At the LDA level, hexagonal iron germanide shows a magnetic moment of 0.57 μB/atom. In experiments on FeGe (B20, P213), the saturation moment per atom is 0.5 μB (bulk, field-saturated helimagnet). At the PBEsol level, Fe3Ni3Pt8In2 (space group Fmm2) shows a formation energy per atom of -0.24 eV/atom. At the PBEsol level, the (010) face of Rh₅Si₃ (space group Pbam) (10.1 Å thin film) shows an average DOS within approximately ±0.2 eV of the Fermi level of 0.603 states/eV per atom. At the GAM level, the (100) surface of InAlAsSb (space group Pmmn) (12.5 Å film) (remark: doubtful) shows an average DOS within approximately ±0.2 eV of the Fermi level of 0.364 states/eV per atom. At the PBEsol level, Sc5BiSb3Te (space group Cmcm) shows an average DOS within approximately ±0.4 eV of the Fermi level of 0.318 states/eV per atom and a ΔE_mix vs. I4/mmm Sc₅Bi₄Te and I4/mmm Sc₅Sb₄Te of 1.434 meV per atom. At the r²SCAN level, La₃Ti₂N₆ (space group I4/mmm) shows an average DOS within approximately ±0.4 eV of the Fermi level of 0.301 states/eV per atom. According to r²SCAN, a substitutional manganese impurity at the ruthenium site (MnRu) in RuIr₂Cu₂Al₄ (space group C2) (site fraction 1/4) has a ΔE_sub of -0.73 eV. According to B3LYP, CaTi2O4-type magnesium chromite (remark: not the ground state) has a theoretical maximum bandgap in the neighbourhood of the Fermi energy of 3.424 eV, a theoretical energy gap between occupied and unoccupied states of 3.424 eV and a largest local magnetic moment (spin contribution) of 2.585 μB. In the lab, MgCr2O4 (Fd-3m) shows a band gap of 3.47 eV (nanostructure, UV-vis absorbance). In the lab, MgCr2O4 (I41/amd) shows an ordered moment of 2.08 μB (for Cr, neutron diffraction). According to r²SCAN+rVV10, Ba₂IrCu (space group R3m) has an average DOS within approximately ±0.4 eV of the Fermi level of 0.648 states/eV per atom. According to r²SCAN+D3(BJ), the (010) face of MgZn₆Ga₂ (space group Immm) (14.9 Å thin film) has a γ_surf of 1.19 J m-2. At the PBEsol+DMFT level, the (112̄0) face of MgCuS₂ (space group P3m1) (7.6 Å thin film) shows a largest long-lived d-shell local moment in the paramagnetic state of 0.049 μB, a maximum equal-time d-shell moment of 0.534 μB and a QP mass enhancement of 1.042. According to OFR2, the (100) face of La₂PtGa (space group P2₁/m) (17.1 Å thin film) has a work function φ of 3.12 eV. At the PBEsol level, a (001) film of MoIrAl (about 11 Å thick ({10-10} on the underlying hexagonal axes), with Ru for the outermost Al) shows a mean nearest-neighbour distance of 2.468 Å, a vertical height h between the lowest and highest atoms of 9.938 Å and a nearest-neighbour separation between a substitutional atom and the host film of 2.493 Å. According to WC, the (100) face of Rh₈Pd (space group I4/mmm) (8.0 Å thin film) has a work function φ of 4.27 eV. At the HSE06 level, a neutral sulfur vacancy (VS) (site 3 of 5) in Pb₇S₅SeTe (space group Imm2) (pure-element reservoirs, 28-atom supercell) (remark: doubtful: it includes the strain energy of another functional's geometry) shows a formation enthalpy of 2.03 eV. According to AM05+U, uranium oxysulfide (UOS) (space group P4/nmm) (remark: doubtful) has an average DOS within approximately ±0.4 eV of the Fermi level of 0.037 states/eV per atom and a spin polarisation in the vicinity of the Fermi level of 51.37 %. At the PBEsol level, Ag substituting for Au (site 1 of 2) in VAu3 (space group I4/mmm) (1 in 24) shows an average DOS within approximately ±0.4 eV of the Fermi level of 0.872 states/eV per atom, a total spin magnetic moment of the cell of 0.020 μB and a largest local magnetic moment (spin contribution) of 2.221 μB. According to r²SCAN-L, SrNiGe₃ (space group I4mm) has an average DOS within approximately ±0.4 eV of the Fermi level of 0.345 states/eV per atom. At the PET-OMat-S (machine-learned potential) level, VCr3Al5 (space group Imm2) shows a polycrystalline shear modulus in the Voigt-Reuss-Hill approximation of 56.01 GPa, a Hill-averaged Young's modulus of 140.2 GPa, a highest phonon frequency at q = 0 for the cell used in the calculation of 368.1 cm-1, a Poisson's ratio (Voigt–Reuss–Hill average) of 0.252, a vL (polycrystal) of 6.150 km s⁻¹ and a polycrystalline transverse sound velocity of 3.543 km s⁻¹. According to r²SCAN, the (11-20) surface of TiTa2Ru4Al (space group R-3m) (8.7 Å film) has a γ_surf of 2.63 J m-2. According to PBEsol, VAu₂ (space group Cmcm) (remark: doubtful) has a lattice parameter a of 8.514 Å. In experiments on it, a = 8.482, b = 4.81, c = 4.684 Å (diffraction, on the paper's own axes). At the r²SCAN level, a neutral cadmium vacancy (VCd) in ordered Cd₀.₅Zn₀.₅O (space group I4̄2d) (periodic cell with 32 atoms) shows a total spin magnetic moment of the cell of 2 μB and a largest local magnetic moment (spin contribution) of 0.394 μB. At the EV93 level, the (100) face of ordered InP₀.₆As₀.₄ (space group C2) (9.4 Å thin film) shows a valence band maximum below the vacuum level of 4.25 eV. According to r²SCAN, the (112̄0) face of Ru₂Rh₂Co₃ (space group R3m) (3.9 Å thin film) (remark: doubtful) has an average DOS within approximately ±0.2 eV of the Fermi level of 1.098 states/eV per atom, a spin polarisation in the vicinity of the Fermi level of -34.04 % and a largest local magnetic moment (spin contribution) of 2.230 μB. At the r²SCAN level, a neutral aluminum vacancy (VAl) (site 6 of 8) in IrRh₂Al₈ (space group P1) (pure-element reservoirs, 33-atom supercell) shows a formation enthalpy of 1.35 eV. At the PBEsol level, a neutral manganese-on-aluminum antisite (MnAl) in Sc₂Mn₃Al (space group R3̄m) (pure-element reservoirs, 24-atom supercell) shows a formation enthalpy of 0.33 eV. According to r²SCAN, the (100) face of Na₃CoO₂ (space group P4₂/mnm) (4.6 Å thin film) has a conduction band minimum below the vacuum level of 1.30 eV. At the PBEsol level, Ba2In6Sn (space group P-3m1) shows a wavenumber of the lowest-lying optical phonon at the Brillouin zone centre (negative if imaginary) of 42.22 cm-1. At the HSE06 level, the (100) face of ErAgTe₂ (space group P4̄2₁m) (3.5 Å thin film) shows a magnetic moment of 0.75 μB/atom. According to PET-OMAD-S (machine-learned potential), Ba₂AgCu (space group P2₁/m) has a formation energy per atom of -0.06 eV/atom. According to EAM (force field), Fe₄Pd₂Pt₃ (space group Fmm2) has a mean atomic volume of 13.1 Å3/atom. According to vdW-DF2, a neutral lanthanum vacancy (VLa) in MgLaSn₆ (space group P4/mmm) (periodic cell with 32 atoms) has an average DOS within approximately ±0.4 eV of the Fermi level of 0.473 states/eV per atom.